First-principles data

Formula; Space group; Case; Theory; Remark; Result; lab value
TaNbC; P3m1; -; DFT (r2SCAN); -; volume 14 Å³ per atom; -
rhombohedral Sb; R-3m; +6.75% shear strain between [0001] and [1-100]; DFT-LDA; -; "energy difference ΔE with respect to the unstrained lattice 16.75 meV atom⁻¹; shearing stress 2.519 GPa"; -
zinc blende ZnSe; -; (001) biaxial strain, ε = +1%; DFT (PBEsol); -; "density 5.308 g/cc; mean nearest-neighbour distance 2.448 angstrom; min. Zn–1NN distance 2.448 angstrom; distance from Zn to its farthest first-shell neighbor 2.448 angstrom; strain perpendicular to the (001) plane -1.202 %"; unstrained ZnSe (zincblende, F-43m): density 5.3 g/cm³ (300 K)
tetragonal lead titanate; -; -; DFT-LDA; -; volume 12 Å³ per atom; volume 12.68 Å³/atom (298 K, diffraction)
AlGa₂As₃; P3m1; (0001) biaxial strain, ε = -2.25%; DFT (PBEsol); -; volume 22 Å³ per atom; -
Ag₂CuTeS₃I; Cm; -; PBE+D3; -; volume 24 Å³ per atom; -
SnSrS₂; P2₁/c; -; DFT-LDA; doubtful; electron band mass 0.31 m₀; -
ordered Cd₀.₅Hg₀.₅Te; P3m1; +1.5% biaxial strain in (0001), no Poisson relaxation; Stillinger-Weber (force field); -; wavenumber of the lowest-lying optical phonon at the Brillouin zone centre (negative if imaginary) 45.15 cm⁻¹; -
cubic SrRuO3; Pm-3m; -; DFT (PBEsol); -; formation energy -1.8 eV atom⁻¹; -
ordered Hg₀.₅Zn₀.₅Te; R3m; -; r2SCAN0; -; computed energy gap 1.5 eV; -
In2NAs; P3m1; -; vdW-DF; -; formation energy 0.1 eV atom⁻¹; -
Fe₃Mn₂; Fmmm; (001) biaxial strain, ε = -1.2%; MACE-MPA-0 (machine-learned potential); -; volume 11 Å³ per atom; -
B2 RuZr; -; under 20 GPa pressure; RPBE; -; volume 16 Å³ per atom; RuZr (Pm-3m) at ambient pressure: volume 17.16 Å³/atom (diffraction)
GaSbP6; R3m; -2% biaxial strain in the (0001) plane; DFT (PBEsol); -; volume 18 Å³ per atom; -
W2S3Se; -; sheet; optB88-vdW; doubtful; E_vac − E_VBM 6.0 eV; -
CSi₂O₆; C222; -; RPBE; doubtful: it includes the strain energy of another functional's geometry; formation energy -1.8 eV atom⁻¹; -
L12 lanthanum tristannide; -; -; DFT (r2SCAN); -; wavenumber of the lowest-lying optical phonon at the Brillouin zone centre (negative if imaginary) 40.15 cm⁻¹; -
AlSc₃Y₂N₆; C2/m; -; DFT (PBE); -; bulk modulus K 183 GPa; -
Ni4AgCuSn2; R3m; -; DFT (r2SCAN); doubtful: it includes the strain energy of another functional's geometry; formation energy 0.1 eV atom⁻¹; -
MoZrSe₂Te₂; Cm; -; PBE+D3(BJ); -; "min. Se–1NN distance 2.526 angstrom; distance from Se to its farthest first-shell neighbor 2.634 angstrom"; -
In2GaSbAs2; Imm2; -; PET-MAD-S 1.6 (machine-learned potential); -; formation energy -0.3 eV atom⁻¹; -
Zn₂CdO₃; P3m1; lattice fixed to that of MgZn₂O₃; DFT (r2SCAN); -; "mean nearest-neighbour distance 1.952 angstrom; mean Cd-site bond distance (CN = 4) 2.093 angstrom"; -
VSrP₂; I4/mmm; -; DFT (PBEsol); -; "density 4.403 g/cc; mean nearest-neighbour distance 2.608 angstrom; unit-cell parameter a 3.650 angstrom; unit cell dimension c 22.71 angstrom; mean first-shell distance ⟨R⟩ for the P site 2.695 angstrom"; -
BaSrTi₂O₆ (BST50); Cm; (001) biaxial strain, ε = -1%; DFT (PBEsol); -; wavenumber of the lowest-lying optical phonon at the Brillouin zone centre (negative if imaginary) 61.67 cm⁻¹; -
PdPtFe₂; Cmmm; under 2 GPa pressure; DFT (PBEsol); -; "unit-cell parameter a 5.346 angstrom; unit cell dimension b 7.425 angstrom; unit cell dimension c 2.671 angstrom; density 12.94 g/cc; mean nearest-neighbour distance 2.649 angstrom; min. Fe–1NN distance 2.649 angstrom"; -
SnTaZrSe₆; P3m1; under uniaxial strain of +0.5% in the [112̄0] direction; rev-vdW-DF2; -; volume 24 Å³ per atom; -
NiPtMo; Imm2; -; SevenNet-0 (machine-learned potential); -; volume 14 Å³ per atom; -
TeMoO₆; -; atomically thin sheet; DFT-LDA; -; "mean nearest-neighbour distance 1.816 angstrom; thickness between the outermost atoms 6.332 angstrom; unit-cell parameter a 3.727 angstrom; unit cell dimension b 3.767 angstrom; mean Te-site bond distance (CN = 5) 1.923 angstrom"; -
ZnMg₅O₆; C2/m; under uniaxial strain of -3.6% in the [100] direction; DFT-LDA; -; computed energy gap 3.6 eV; -
CoFe; Pm3̄m; -; DFT (PBEsol); without LO-TO splitting; highest optical phonon frequency at Γ 249 cm⁻¹; -
ordered Nb₀.₈Ta₀.₂N; I4/mmm; -; DFT (PBEsol); -; volume 11 Å³ per atom; -
MoReS₄; Pmma; under 2 GPa pressure; DFT (PBE); -; density of states within about 0.4 eV of the Fermi energy 0.401 states/eV per atom; -